DFT results

[optB88-vdW] tetragonal Ag2In4Zr [P4/mmm, tetragonal]: N(E) within ~0.2 eV of EF = 0.328 states/eV per atom
[r2SCAN meta-GGA] monoclinic Cd2Hg2S2SeTe [Pm, monoclinic], +1% uniaxial strain along [010]: energy relative to the unstrained structure = 0.382 meV atom⁻¹, uniaxial normal stress (compression negative) = 0.425 GPa
[DSH] rhombohedral BeSeTeZn [R3m, rhombohedral]: computed electronic band gap = 2.78 eV
[HSE06+D3(BJ)] trigonal O2Si [P-3m1, trigonal] (remark: without LO-TO splitting): highest Γ-point phonon frequency = 879 cm-1; vs expt.: O2Si (rutile (stishovite), P42/mnm): highest zone-centre phonon 967 cm⁻¹ (Raman scattering)
[r2SCAN meta-GGA] tetragonal NbO8Si2Y [I-4m2, tetragonal]: ρ_calc = 4.581 g/cm3, mean distance to the closest neighbouring atom = 1.716 Å, lattice parameter a = 6.682 Å, lattice constant c = 5.942 Å, mean distance d_avg of the 8 nearest atoms from the Y site = 2.286 Å
[HSE12s] monoclinic Cd3HgS3Se [Pm, monoclinic]: shear modulus (VRH average) = 18.16 GPa, isotropic Young's modulus in the Voigt–Reuss–Hill (VRH) scheme = 49.35 GPa, isotropic Poisson ratio (VRH) = 0.359, longitudinal wave velocity of the polycrystalline aggregate = 3.832 km/s, speed of sound (shear waves, polycrystal) = 1.799 km/s, θD from elastic constants = 202.6 K
[r2SCAN meta-GGA] monoclinic AgO5SSc [C2/c, monoclinic] (remark: without LO-TO splitting): highest Γ-point phonon frequency = 1126 cm-1
[HSE06 hybrid DFT] Sn4SiGe5 [R3m]: formation energy per atom = 0.07 eV per atom
[r2SCAN meta-GGA] CsCuF5 [Immm]: bulk modulus = 29 GPa
[HSE06 hybrid DFT] triclinic AgCuGeHgSe3Te [P1, triclinic]: average volume per atom = 26.3 Å3/atom
[PET-OMat-S (machine-learned potential)] rhombohedral Cd4S2Te3Zn [R3m, rhombohedral]: average volume per atom = 30.7 Å3/atom
[DFT (PBEsol)] tetragonal AlPt6Ta [P4/mmm, tetragonal]: N(E) within ~0.2 eV of EF = 0.205 states/eV per atom, shear modulus (VRH average) = 111.7 GPa, isotropic Young's modulus in the Voigt–Reuss–Hill (VRH) scheme = 294.1 GPa, elastic stiffness coefficient c11 = 383.1 GPa, elastic stiffness coefficient c12 = 212.6 GPa, elastic stiffness coefficient c13 = 210.2 GPa
[DFT-LDA] monoclinic Ag4CaSr5Zn2 [C2/m, monoclinic], at 8 GPa: N(E) within ~0.4 eV of EF = 0.678 states/eV per atom
[r2SCAN+D3(BJ)] orthorhombic Ga4S4SeTe [Imm2, orthorhombic]: harmonic mean of the directional hole effective masses = 2.073 m_e
[revPBE0] monoclinic LaO4Ta [C2/m, monoclinic], on the lattice of LuTaO4: computed electronic band gap = 6.10 eV
[HSE06 hybrid DFT] tetragonal BiIO2Pb [I4mm, tetragonal]: computed electronic band gap = 2.63 eV; vs expt.: BiIO2Pb (I4/mmm): band gap 1.9 eV